Computed values

HSE06 on r²SCAN geometries run on amorphous phase of In-Ga-Zn-O with 5:1:6 cation stoichiometry, O atom (neighbours Zn at 2.02 Å (which has 4 O), Zn at 2.03 Å (4 O), In at 2.21 Å (6 O), In at 2.31 Å (5 O); 3.19 Å from the defect) at an O vacancy (charge +1; the missing O was bonded to 2 In and 2 Zn; nearest metals In at 2.0 Å, Zn at 2.0 Å, In at 2.5 Å, Zn at 2.7 Å and Zn at 3.1 Å) (remark: not checked against measurements; a learned potential made the glass; it may ionize in a larger cell; this form is never the stable one in HSE06) finished: one-third of the trace of the ¹⁷O hyperfine tensor = -63.3 MHz, smallest-magnitude principal value of the ¹⁷O hyperfine tensor = -57.3 MHz, oxygen-17 principal hyperfine parameter A of intermediate magnitude = -57.5 MHz, largest-magnitude principal value of the ¹⁷O hyperfine tensor = -75.1 MHz
ωB97M-V//PBE0-D3(BJ) run on gaseous Fe(dmae)3, dmae: 2-dimethylaminoethoxo finished: energy of the quartet relative to the sextet = 47.9 kJ/mol
rev-vdW-DF2 run on SiCl4(ads) → SiCl3(ads) + Cl(ads) on the Mo(110) surface (remark: the saddle is mainly another motion than the bond's breaking; further bonds break past the saddle) finished: Si-Cl bond length in the transition state (breaking bond) = 2.08 Å, magnitude of the imaginary vibrational wavenumber at the saddle point, slab kept rigid = 120 1/cm, net Bader charge of the adsorbate at the transition state = -0.28 e, ZPE difference between transition state and initial state = -0.01 eV
ωB97M-V//ωB97X-D3(BJ) run on gas-phase dissociative electron attachment e⁻ + AcOnBu → CH3CH2CH2CH2O⁻ + CH3CO, parent molecule: butyl acetate (remark: not checked against measurements) finished: 0 K thermochemical threshold energy = 2.54 eV
HSE06-D3(BJ)//r²SCAN+rVV10 with a ωB97M-V cluster correction run on Si(100)-(2×1), with one H on each dimer atom, reaction Si-H* + TaCl5 → Si-TaCl4* + HCl (ligand exchange on a hydrogen-ended surface), 1.18 nm² cell (remark: not checked against measurements) finished: activation energy Ea measured from the adsorbed state = 1.43 eV, barrier height measured from the separated reactants = 0.49 eV, reverse barrier from the adsorbed products = 0.36 eV, overall kinetic barrier (largest E_later − E_earlier over all pairs of states, counting desorption) = 1.43 eV
RPBE on rescaled rev-vdW-DF2 geometries run on single Co dopant replacing a host atom 2.4 Å under the Al(111) surface (remark: the same calculation in rev-vdW-DF2 missed its lab check on pure metals; a lower magnetic state may have been missed; reference state: a lower magnetic state may have been missed) finished: ΔE_seg (this site minus the equivalent site at 4.7 Å depth) = 0.12 eV
RPBE//r²SCAN+rVV10 run on fluorinated (10-10) facet of wurtzite-phase ZnO carrying 11.9 F per square nanometre, reaction Zn* + 2 F* + 2 H(Me2amd)(g) → Zn vacancy + Zn(Me2amd)2(g) + 2 HF(g) (Me2amd = N,N'-dimethylacetamidinate) at a top Zn atom (originally bonded to 4 F and 1 O), in-plane supercell area: 1.34 nm2 (remark: r2SCAN+rVV10 missed its lab check on which materials etch; the surface is metastable, as it has a lower form) finished: overall reaction energy, normalised to the number of atoms removed = 1.74 eV
ωB97M-V//ωB97X-D3(BJ) run on dipolar dissociation (DD) channel e⁻ + SiCl3(SH) → [SH]⁻ + [SiCl3]⁺ + e⁻ (gas phase) (remark: not checked against measurements) finished: 0 K thermochemical threshold energy = 9.35 eV
ωB97M-V//ωB97X-D3(BJ) run on gaseous LaCl2, name: lanthanum dichloride finished: contribution of lanthanum 6s atomic orbitals to the molecular orbital that loses an electron on vertical ionization = 55 %, contribution of lanthanum 5d atomic orbitals to the molecular orbital that loses an electron on vertical ionization = 35 %, contribution from outside the free atoms' occupied shells to the orbital emptied by vertical ionisation = 9 %, root-mean-square radius of the orbital emptied on vertical ionisation = 2.2 Å
r²SCAN+rVV10//rev-vdW-DF2 run on the reaction Al(EtCp)I* → Al(EtCp)* + I* on Al/Ir-terminated IrAl(110) (remark: this method puts whole depositions too far uphill) finished: reaction energy relative to isolated adsorbed species, without coadsorbate interactions = -0.10 eV
r²SCAN ΔSCF run on wurtzite AlN (P63mc), Ga on Al's site next to O on N's site, charge +1, atom: N with 3 Al at 1.89 to 1.90 Å and 1 Ga at 1.90 Å, 1.9 Å from the defect (remark: such values missed their lab check) finished: N 1s binding energy shift with respect to the pristine bulk = 0.73 eV, initial-state N 1s binding-energy shift with respect to the pristine crystal = 0.88 eV, final-state term of the N 1s CLS (referenced to the defect-free bulk) = -0.15 eV
optB88-vdW//rev-vdW-DF2 run on an adlayer of CH3 on Ir(111), 1.03 nm² cell (remark: the surface itself rearranges; a forced packing, past saturation) finished: adsorption energy per adsorbate averaged over the adlayer, 12.6 per square nanometre, negative if bound = -1.23 eV
a mean-field microkinetic model on r²SCAN+rVV10//rev-vdW-DF2 (worse than guessing on published processes) run on thermal ALD cycle Nb(CH3)3Cl2 → purge → SiCl4 → purge → H2 → purge for NbSi2 on the Si-terminated (10-12) surface of NbSi2, doses: 10 Pa for 2 s then 100 Pa for 10 s then 100 Pa for 10 s, with 5 s purges (remark: this model missed its lab check; the model has no sink for the precursor's carbon, so any that stays limits growth; some by-products' volatility is assumed; saturation is unsure, as dense layers rebuild the surface; no growth of NbSi2, with solid C favoured; that may be false, as this functional puts deposition too far uphill) finished: net per-cycle Nb growth at 300 °C = 0.11 atoms/nm², net per-cycle Si growth at 300 °C = 0.068 atoms/nm²
r2SCAN meta-GGA run on FeB-type HfSi (Pnma), axes b < c < a finished: lattice parameter along the a axis = 6.868 Å, b = 3.771 Å, c = 5.226 Å [observed: a = 6.889, b = 3.772, c = 5.223 Å (diffraction, on the paper's own axes)]
LAK on r²SCAN geometries run on amorphous phase of In-Ga-Zn-O with 1:1:2 cation stoichiometry, O atom (bonded to 1 In, 1 Ga and 2 Zn at 1.91 to 2.25 Å), undefected host, quenched structure no. 1 (remark: such values missed their lab check; a learned potential made the glass; the sign means little, as η is near 1) finished: ¹⁷O quadrupole coupling constant (C_Q) = 1.53 MHz
HSE06 on r²SCAN+rVV10 geometries run on Si-doped m-HfO2 (P21/c), 6.25 cat% Si, film constrained in plane to the (001) net of the polar phase, biaxially strained by +1%, own lowest-energy orientation, alloy modeled by one Hf30Si2O64 SQS (remark: not checked against measurements; the polar phase is strongly distorted) finished: relative energy with respect to the ferroelectric Pca2_1 film = -60.3 meV per formula unit